Simulation summary

Q: What does optB88-vdW give for NbWSSe3 [P3m1]?
A: The formation energy is -0.80 eV per atom.

Task: estimate the DFT-PBEsol result for the (010) surface of CrMnAs2 [Pmc21] (6.1 Å film).
Answer: mean distance to the nearest neighbour 2.337 Å, distance between the film's outermost nuclei 5.096 Å and shortest distance between two atoms 2.302 Å

Task: estimate the PET-OMAD-S (machine-learned potential) result for Ti2CSi [P2_1/m] (remark: without LO-TO splitting).
Answer: highest zone-center phonon 656 cm⁻¹

Q: What does DFT (LDA) give for a (11-20)-oriented surface of MnTe [P6_3/mmc] (t_film = 8.1 Å)?
A: The mean distance to the nearest neighbour is 2.560 Å, the distance between the film's outermost nuclei is 6.559 Å and the shortest distance between two atoms is 2.547 Å.

As measured, undoped CuBiSCl2 (Cmcm) has a band gap of 1.44 eV (polycrystal, optical transmission).
Task: estimate the rSCAN result for Sn_Bi in CuBiSCl2 [Cmcm] (16.7% Sn-doped) (remark: doubtful: differences from other cells or methods may come from unequal k-meshes, smearings or other settings).
Answer: calculated widest gap near the Fermi level 1.108 eV

Q: What does r2SCAN+D4 give for Se_i^0 in β-InSe (32-atom supercell at -4.5% equibiaxial strain parallel to (0001), In-rich growth conditions) (remark: doubtful: it includes the strain energy of another functional's geometry)?
A: The formation energy is 1.62 eV.

Task: estimate the rev-vdW-DF2 result for an isolated sheet of W3S4Se2 [Cm] (1L) (remark: doubtful).
Answer: electron effective mass 0.34 electron masses

Task: estimate the DFT (LDA) result for an isolated sheet of 1T-HfSe2 [P-3m1] (2-layer slab).
Answer: cleavage energy 0.31 J/m²

Q: What does PET-OMat-S (machine-learned potential) give for a (111)-oriented surface of L12 Pd3Au (t_film = 9.1 Å)?
A: The surface energy is 1.20 J/m².

Task: estimate the optB88-vdW result for BiI3-type VBr3.
Answer: largest spin moment on one atom 1.986 μB

Task: estimate the DFT (LDA) result for a (110)-oriented surface of Fe3Al [Fm-3m] (t_film = 4.1 Å).
Answer: magnetic moment 1.66 μB per atom

In experiments on GaP (F-43m), the electron affinity is 3.61 eV.
Q: What does PBE+D3(BJ) give for a (10-10)-oriented surface of hexagonal GaP (t_film = 13.4 Å)?
A: The electron affinity is 3.87 eV.

Q: What does DFT-PBE give for the (100) surface of KMnP [P4/nmm] (7.6 Å film) (remark: not the ground state)?
A: The density of states within about 0.2 eV of the Fermi level is 0.649 states/eV per atom, the spin polarisation near the Fermi level is -30.72 % and the largest spin moment on one atom is 2.779 μB.

Q: What does DFT-PBEsol give for a (010)-oriented surface of ordered Ga0.5Al0.5Sb [Cm] (t_film = 8.3 Å)?
A: The density of states within about 0.2 eV of the Fermi level is 0.422 states/eV per atom.

Q: What does DFT-PBE give for a neutral Si-on-Mg antisite in MgB2Si2 [P21/c] (30-atom cell)?
A: The density of states within about 0.4 eV of the Fermi level is 0.277 states/eV per atom.

Q: What does DFT-PBEsol give for a (11-20)-oriented surface of NiAs-type CrTe [P6_3/mmc] (t_film = 4.0 Å)?
A: The magnetic moment is 1.71 μB per atom.

Task: estimate the DFT-PBE result for a (0001)-oriented surface of EuCd2As2 [P-3m1] (t_film = 14.5 Å).
Answer: work function 3.32 eV

Q: What does DFT (LDA) give for V_Ca^0 in Sr2CaF6 [P-3m1] (36-atom cell, chemical potentials of the pure elements)?
A: The formation energy is 14.65 eV.

Experimentally, bulk TiO2 (phase not stated) has a band gap of 3.0 eV (298 K).
Task: estimate the WC result for the (001) surface of TiO2 [Pnma] (9.1 Å film).
Answer: calculated band gap 2.40 eV

Q: What does revPBE give for a (10-10) surface slab of Sc2In (t ≈ 9 Å, outermost Sc atoms replaced with Hf)?
A: The density of states within about 0.2 eV of the Fermi level is 1.195 states/eV per atom.

Q: What does MACE-MPA-0+D3(BJ) (machine-learned potential) give for Se2S [P1] (remark: doubtful: it relaxed to a cell whose proportions differ from the given one's by over 8%)?
A: The volume is 27.8 Å³ per atom.

Q: What does PET-OMAD-S (machine-learned potential) give for the (010) surface of PdAuSn8 [C222] (17.7 Å film)?
A: The surface energy is 0.40 J/m².

Q: What does DFT-PBEsol give for a (100)-oriented surface of Nb2CN [Imm2] (t_film = 6.0 Å)?
A: The density of states within about 0.2 eV of the Fermi level is 0.602 states/eV per atom.

Q: What does PET-OMat-S (machine-learned potential) give for an isolated sheet of ordered BiSbTe0.5Se2.5?
A: The energy of mixing from BiSbTe3 and BiSbSe3 as such sheets is 19.18 meV/atom.